First-principles data

[r2SCAN+SOC] MoPtPd(110) surface (Imm2, No. 44), 11.2 Å thick layer: computed band gap = 0.00 eV
[PBEsol] TaCu5, (101) film, about 10 Å thick ({301} on the underlying tetragonal axes), with Ag for the outermost Cu: computed band gap = 0.00 eV
[HSE03] V3PtN(100) surface (C2/m, No. 12), 4.4 Å thick layer: computed band gap = 0.00 eV
[PBEsol+D3(BJ)] K2MgSnTe4(100) surface (I-42m, No. 121), 4.3 Å thick layer: computed band gap = 1.64 eV
[HISS] RhCo2Pt (I-4m2), (100) surface, 3.7 Å film: computed band gap = 0.00 eV
[HSE06] Cu5Ge (C2/m), (100) surface, 7.6 Å film: computed band gap = 0.00 eV
[HSEsol] MgIn2(010) surface (Cm, No. 8), 6.7 Å thick layer: computed band gap = 0.00 eV
[HSE06] Ti3B3N(001) surface (Cmcm, No. 63), 6.0 Å thick layer: computed band gap = 0.00 eV
[LDA] Hf2TaIr5 (Pbam, No. 55): computed band gap = 0.00 eV
[HISS] TaPt5, (110)-oriented film, slab thickness ca. 14 Å, Miller indices {311} in the underlying cubic lattice, Pd substitution at the outermost Pt positions: computed band gap = 0.00 eV
[r2SCAN] Sc6Zr2O(100) surface (C2/m, No. 12), 11.6 Å thick layer: computed band gap = 0.00 eV
[PBEsol+D3] ordered Mg0.2Cd0.8Te(11-20) surface (R3m, No. 160), 9.2 Å thick layer: computed band gap = 1.73 eV
[HSE06] ScGeTaO6 (P4_2nm, No. 102): computed band gap = 4.09 eV
[r2SCAN+rVV10] MgSnGe2O6 (R3, No. 146), ultrathin sheet, 3L: computed band gap = 3.22 eV
[PBEsol+SOC] Co (P6/mmm): computed band gap = 0.00 eV [experimental value: Co (P63/mmc): band gap = 0 eV (a metal, no gap)]
[HSE06] Sc2Pd2Sn (R-3m, No. 166): computed band gap = 0.00 eV
[PBEsol] CsCuAs (P-1, No. 2): computed band gap = 0.00 eV
[HSE06] Ni3AuSn6(11-20) surface (R-3m, No. 166), 6.4 Å thick layer: computed band gap = 0.00 eV
[HISS] ScPd4Au3(100) surface (I4/mmm, No. 139), 8.2 Å thick layer: computed band gap = 0.00 eV
[mBEEF] ordered Cs0.5Rb0.5BrF (Cmcm, No. 63): computed band gap = 3.20 eV
[r2SCAN] Sc2W2C3(001) surface (C2/m, No. 12), 5.2 Å thick layer: computed band gap = 0.00 eV
[HSE06] ordered FeNi5As0.5P0.5 (I4/mmm, No. 139): computed band gap = 0.00 eV
[LC-ωPBE] Na2NiSe2 (Cmc2_1, No. 36): computed band gap = 6.72 eV
[PBEsol] Hf2PdAg3 (P4mm): computed band gap = 0.00 eV
[HSE06] TiTa(001) surface (P4/nmm, No. 129), 19.3 Å thick layer: computed band gap = 0.00 eV
[HSE06] NbSn2(100) surface (I4/mmm, No. 139), 3.6 Å thick layer: computed band gap = 0.00 eV [experimental value: bulk NbSn2 (Fddd): band gap = 0 eV (a metal, no gap)]
[PBEsol] Ca4IrCu (C2/c): computed band gap = 0.00 eV
[HSE06] BaCuO2 (P3121), (10-10) surface, 16.3 Å film: computed band gap = 0.00 eV
[r2SCAN] ZnGeTe (P3m1, No. 156): computed band gap = 0.00 eV
[PBEsol+DMFT] FeNi2 (I41/amd): computed band gap = 0.00 eV
[r2SCAN] Nb5V(010) surface (C2/m, No. 12), 20.4 Å thick layer: computed band gap = 0.00 eV
[HSE06] SrNi2Si2 (I4/mmm, No. 139): computed band gap = 0.00 eV